orthorhombic SrBi2Nb2O9 (Cmc21)
functional: HSE
mean atomic volume: 14.0 Å³ per atom
experimental value: volume = 13.53 Å³/atom (diffraction)

orthorhombic BaSrTa2O7 (Immm)
functional: r²SCAN
mean atomic volume: 14.4 Å³ per atom
experimental value: volume = 14.35 Å³/atom (diffraction)

monoclinic Rb3Bi2I6Br3 (P21/c)
functional: r²SCAN+rVV10
mean atomic volume: 41.8 Å³ per atom

rhombohedral GdScO2 (R-3m)
functional: r²SCAN
mean atomic volume: 12.8 Å³ per atom

tetragonal YAl2 (I41/amd)
functional: r²SCAN
mean atomic volume: 22.6 Å³ per atom

Ti4CN (Imma)
functional: r²SCAN
mean atomic volume: 12.8 Å³ per atom

IrGa3 (P42/mnm)
functional: r²SCANh
mean atomic volume: 17.4 Å³ per atom

rhombohedral La2MgNiO6 (R-3)
functional: HSE
mean atomic volume: 11.3 Å³ per atom

cubic Zr4Pt2N (Fd-3m)
functional: r²SCAN
mean atomic volume: 17.5 Å³ per atom

monoclinic Ag16In15AsSe16S16 (C2)
functional: r²SCAN
mean atomic volume: 26.2 Å³ per atom

AgSn2P (R-3m)
functional: r²SCAN
mean atomic volume: 22.4 Å³ per atom

cubic Ir2BeGa (Fm-3m)
functional: MS2
mean atomic volume: 12.2 Å³ per atom

rhombohedral SrCa3O4 (R-3m)
functional: r²SCAN
mean atomic volume: 14.6 Å³ per atom

orthorhombic Cd3(AsO4)(BO3) (Pna21)
functional: r²SCAN
mean atomic volume: 13.1 Å³ per atom

L12 Pd3Sn (Pm-3m)
functional: GGA-PBEsol
mean atomic volume: 15.7 Å³ per atom
experimental value: volume = 15.61 Å³/atom (diffraction)

Sc2Zn3Si (Pmc21)
functional: r²SCAN
mean atomic volume: 16.8 Å³ per atom

orthorhombic Hg2ZnSe2S (Cmc21)
functional: r²SCAN+rVV10
mean atomic volume: 25.4 Å³ per atom

orthorhombic Y4SbS2 (Cmcm)
functional: r²SCAN
mean atomic volume: 24.8 Å³ per atom

Hf3CN2 (P-3m1)
functional: r²SCAN
mean atomic volume: 11.9 Å³ per atom

tetragonal ZnBeO2 (I-42d)
functional: r²SCAN
mean atomic volume: 9.0 Å³ per atom

trigonal Ba7SrRu16O48 (P-31m)
functional: r²SCAN
mean atomic volume: 14.8 Å³ per atom

triclinic Ti16Ge8Si24C (P1), spin-restricted
functional: r²SCAN
mean atomic volume: 14.2 Å³ per atom

fresnoite (Ba2TiSi2O8)
functional: r²SCAN
mean atomic volume: 14.7 Å³ per atom
experimental value: volume = 14.55 Å³/atom (diffraction)

Ga3Mo(NO2)4(NO3)16 (P1)
functional: r²SCAN+rVV10
mean atomic volume: 12.3 Å³ per atom